First-principles data

NaLiNi4O6 (space group P-3m1) by DFT-r2SCAN → magnetization M 0.50 μB/atom
tetragonal Ni3Fe (space group I4/mmm, no. 139) by DFT-PBE → magnetization M 1.14 μB/atom [experimental value: Ni3Fe (Pm-3m): saturation moment per atom 1.183 μB (magnetic induction)]
ZrMn6Sn6 (space group P6/mmm) by DFT (LDA) → magnetization M 1.02 μB/atom
cubic Ba2CoMoO6 (space group Fm-3m, no. 225) by DFT (LDA) → magnetization M 0.30 μB/atom